Calculated properties

Within optB88-vdW, B2 MgLa is found to have an average volume per atom of 30.7 A^3/atom. In experiments on MgLa (Pm-3m), the volume is 31.29 Å³/atom (diffraction).